{"formula": "NiIr2Cu3", "sg": "Pmmm", "xc": "HSE06", "volume [Å³ per atom]": 12.5}
{"formula": "monoclinic LaY5Bi6 intermetallic", "sg": "C2/m", "xc": "PBEsol", "volume [Å³ per atom]": 31.2}
{"formula": "Si2HCl5", "sg": "P21/c", "case": "at 1 GPa", "xc": "rVV10", "volume [Å³ per atom]": 23.5}
{"formula": "Cu8Al", "sg": "I4/mmm", "xc": "rMS-RPBEl", "volume [Å³ per atom]": 11.8}
{"formula": "orthorhombic strontium palladium bismuth antimonide Sr4Pd8Bi3Sb", "sg": "Fmm2", "case": "(010) in-plane biaxial strain of -3%", "xc": "r2SCAN", "volume [Å³ per atom]": 23.7}
{"formula": "rhombohedral MgLuPd4In2 intermetallic", "sg": "R-3m", "case": "+1.5% axial strain in the [0001] direction", "xc": "PET-MAD-S 1.6 (machine-learned potential)", "volume [Å³ per atom]": 17.7}
{"formula": "tetragonal iron iridium palladium silicide Fe4IrPdSi2", "sg": "P-4m2", "xc": "PET-OMat-S (machine-learned potential)", "volume [Å³ per atom]": 12.5}
{"formula": "trigonal vanadium palladium gold sulfide V2PdAuS4", "sg": "P312", "case": "+1% axial strain in the [0001] direction", "xc": "r2SCAN", "volume [Å³ per atom]": 16.4}
{"formula": "Pb2SnZr3O9", "sg": "P4/mmm", "xc": "r2SCAN", "volume [Å³ per atom]": 14.4}
{"formula": "cubic perovskite HgCsCl3", "xc": "MACE-MPA-0 (machine-learned potential)", "volume [Å³ per atom]": 31.6, "observed": "volume = 32.20 Å³/atom (diffraction)"}
{"formula": "Ag3Pd2Sn", "sg": "C2", "case": "at 7.5 GPa", "xc": "PET-OMAD-S (machine-learned potential)", "volume [Å³ per atom]": 15.7}
{"formula": "monoclinic Bi3Au3Te5Se", "sg": "Cm", "xc": "HSE06", "remark": "doubtful: the cells may differ in a second way, such as a distortion that only some of them made, so their differences needn't come from the stated change", "volume [Å³ per atom]": 30.9}
{"formula": "monoclinic barium tin oxide BaSn2O5", "sg": "C2/m", "xc": "r2SCAN", "volume [Å³ per atom]": 14.8}
{"formula": "hexagonal diplatinum silicide", "xc": "PBEsol", "volume [Å³ per atom]": 14.4, "observed": "Pt2Si (I4/mmm): volume = 15.49 Å³/atom (diffraction)"}
{"formula": "rhombohedral Ni2AgAsO6", "sg": "R3", "case": "ISPIN = 1", "xc": "PBEsol", "volume [Å³ per atom]": 10.0}
{"formula": "orthorhombic Ag12CuAu intermetallic", "sg": "Cmmm", "xc": "EAM (force field)", "volume [Å³ per atom]": 16.7}